According to LDA, the Te-I(0001) surface (7.9 Å film) has a vacuum work function of 5.24 eV. As measured, Te (hexagonal, P3121) has a work function of 4.95 eV.
According to PBEsol, the (001) surface of FeB in Pnma (5.9 Å film) has a near-Fermi-level density of states (DOS, window half-width ≈ 0.2 eV) of 0.606 states/eV per atom, a near-E_F spin polarization of -51.65 % and a largest on-site spin moment of 1.896 Bohr magnetons.
At the PET-MAD-S 1.6 (machine-learned potential) level, wurtzite InP in P63mc shows a volume of 25.7 Å³/atom. As measured, InP (F-43m) has a volume of 25.03 Å³/atom (diffraction).
At the PBEsol level, ZnHg₃SeSTe₂ in Cm shows a S-wave velocity of the polycrystalline material of 1.467 km/s and a Debye temperature (elastic) of 160.3 K.
According to optB88-vdW, HfNF in Pmn2₁ has a volume of 13.5 Å³/atom.
At the vdW-DF-cx level, neutral V_Sb (site 2 of 4) in Sb₄SSe₃I₄ in Pm (24-atom cell) shows a calculated width of the largest electronic gap close to E_F of 0.885 eV and a calculated HOMO-LUMO gap of 0.000 eV.
According to PBEsol, ordered Sr₀.₅Ba₀.₅F₂ in P4/mmm has a unit-cell parameter a of 4.205 Å and a c-axis length of 6.007 Å.
At the PET-MAD-S 1.6 (machine-learned potential) level, a 2D sheet of BiSbSeTe₂ in R3m (1 layer) (remark: doubtful: it includes the strain energy of another functional's geometry) shows an E_form of -0.21 eV per atom.